| Crystal | Space group | Case | Method | Remark | Result | experimental value |
|---|---|---|---|---|---|---|
| rhombohedral ScAsSe2Te | R3m, rhombohedral | on the lattice of ScSbSe2Te | B3LYP | - | theoretical direct band gap 0.986 eV | - |
| monoclinic CdHg4ZnTe6 | Cm, monoclinic | - | DFT-r2SCAN | - | ΔEf -0.31 eV per atom | - |
| cubic RuGa | Pm-3m, cubic | on the lattice of CoGa | DFT-PBE | - | theoretical electronic band gap 0.00 eV | - |
| rhombohedral Mg2AsCl | R3m, rhombohedral | +3% biaxial strain in the (0001) plane | DFT-HSE06 | - | theoretical electronic band gap 0.68 eV | - |
| trigonal Mg2Cd3Zn3O8 | P3m1, trigonal | +2.4% biaxial strain in the (11-20) plane | DFT-PBEsol | doubtful: the gap is so narrow that the bands may be inverted | harmonic mean of the directional hole effective masses 0.454 m0 | - |
| GeSi5 | P3m1 | +2.25% biaxial strain in the (0001) plane, other dimensions held | optB88-vdW | - | wavenumber of the lowest-lying optical phonon at the Brillouin zone centre (negative if imaginary) 88.17 cm^-1 | - |
| LiSbTe2 | P4/mmm | - | DFT-PBEsol | - | ΔE relative to the R-3m configuration 51.99 meV atom⁻¹ | - |
| cubic HfO2 | Fm-3m | - | PET-OMat-S (machine-learned potential) | - | average volume per atom 10.9 Å^3/atom | volume = 11.15 Å³/atom (diffraction) |
| monoclinic Co2Ni2GeSi3 | Pm, monoclinic | - | DFT-PBEsol | - | ΔEf -0.54 eV per atom | - |
| tetragonal CeIr2Ga2 | I4/mmm, tetragonal | - | revPBE | - | largest atomic spin magnetic moment 0.604 μB | - |
| CdPTe3 | C2/m | +1.2% biaxial strain in the (001) plane | PBE+D3(BJ) | - | energy difference ΔE with respect to the unstrained lattice 1.854 meV atom⁻¹; mean in-plane normal stress in the tension-positive convention 0.874 GPa | - |
| hexagonal AuCu | P6_3/mmc, hexagonal | - | DFT-PBEsol | - | average volume per atom 16.7 Å^3/atom | AuCu (P4/mmm): volume = 14.39 Å³/atom (diffraction) |
| InCoF4 | P-43m | on the lattice of InTiF4 | DFT (LDA) | - | net magnetization 0.66 μB/atom | - |
| tetragonal Ni2CuZn3 | P4/mmm, tetragonal | +1% biaxial strain in the (110) plane | DFT-PBEsol | - | average volume per atom 11.9 Å^3/atom | - |
| tetragonal Sr2HfNbO6 | P4/mmm, tetragonal | at 5 GPa | DFT-PBEsol | - | D(E) averaged from about 0.2 eV below to about 0.2 eV above EF 0.218 states/eV per atom | - |
| TiPtNi2Si4 | Pm | - | DFT-r2SCAN | - | ΔEf -0.42 eV per atom | - |
| In2GaSb3 | I-4m2 | +3% biaxial strain in the (001) plane | DFT-PBE | - | theoretical electronic band gap 0.00 eV | - |
| orthorhombic YNbB4 | Pmmm, orthorhombic | - | PET-OMAD-S (machine-learned potential) | - | ΔEf -0.76 eV per atom | - |
| tetragonal La3TiAl2O9 | P4/mmm, tetragonal | - | DFT-r2SCAN | - | net magnetization 0.06 μB/atom | - |
| Mo2Te3S | - | two-dimensional structure | HSE06@PBE | doubtful | ionisation energy 4.83 eV | - |
| Na2KIrF6 | Fm-3m | - | SevenNet-l3i5 (machine-learned potential) | - | average volume per atom 17.8 Å^3/atom | - |
| orthorhombic perovskite SrHfO3 | Pnma, orthorhombic | - | DFT-r2SCAN | - | total energy with respect to the P4/mbm structure -11.09 meV atom⁻¹ | - |
| rhombohedral FePtNi2 | R-3m, rhombohedral | - | DFT-PBEsol | - | c-axis Drude plasma frequency 4.857 eV; orientation-averaged ρλ product 6.384 10⁻¹⁶ Ω m²; ρ0λ within the basal plane 5.358 10⁻¹⁶ Ω m²; (ρλ)_c 10.34 10⁻¹⁶ Ω m² | - |
| monoclinic Ge2Si | C2/m, monoclinic | +1% biaxial strain in the (001) plane | PET-MAD-S 1.6 (machine-learned potential) | - | wavenumber of the lowest-lying optical phonon at the Brillouin zone centre (negative if imaginary) 92.01 cm^-1 | - |
| orthorhombic Ag5CuSn2 | Pmm2, orthorhombic | - | DFT-PBEsol | - | average volume per atom 17.5 Å^3/atom | - |
| SrSi2 | P4132 | +0.75% biaxial strain in the (001) plane | SevenNet-0 (machine-learned potential) | - | average volume per atom 23.6 Å^3/atom | unstrained SrSi2 (P4332): volume = 23.26 Å³/atom (diffraction) |
| Co | Fm-3m | no spin | DFT-r2SCAN | - | D(E) averaged from about 0.4 eV below to about 0.4 eV above EF 1.953 states/eV per atom | - |
| rock salt ScSb | - | - | SevenNet-l3i5 (machine-learned potential) | - | average volume per atom 25.6 Å^3/atom | volume = 24.87 Å³/atom (diffraction) |
| monoclinic FeCoO2 | P2/m, monoclinic | - | DFT-PBEsol | - | minimum first-shell coordination distance d_min of Co 2.091 Å; distance from Co to its farthest first-shell neighbor 2.093 Å | - |
| V2WMoS8 | Pmm2 | +3% biaxial strain in the (010) plane | optB88-vdW | - | energy difference ΔE with respect to the unstrained lattice 24.02 meV atom⁻¹; mean in-plane normal stress in the tension-positive convention 6.839 GPa | - |
| tetragonal HfSiGe2 | P-4m2, tetragonal | - | PET-OMAD-S (machine-learned potential) | without LO-TO splitting | highest Γ-point phonon frequency 355 cm^-1 | - |
| In3Ga3PAs5 | Pmm2 | -0.75% uniaxial strain along [001] | DFT-r2SCAN | - | unit-cell edge length a 4.144 Å; b-axis lattice constant 12.41 Å; lattice constant c 5.832 Å; crystallographic density Dx 5.309 g/cm3; mean nearest-neighbor separation 2.486 Å; minimum first-shell coordination distance d_min of Ga 2.396 Å | - |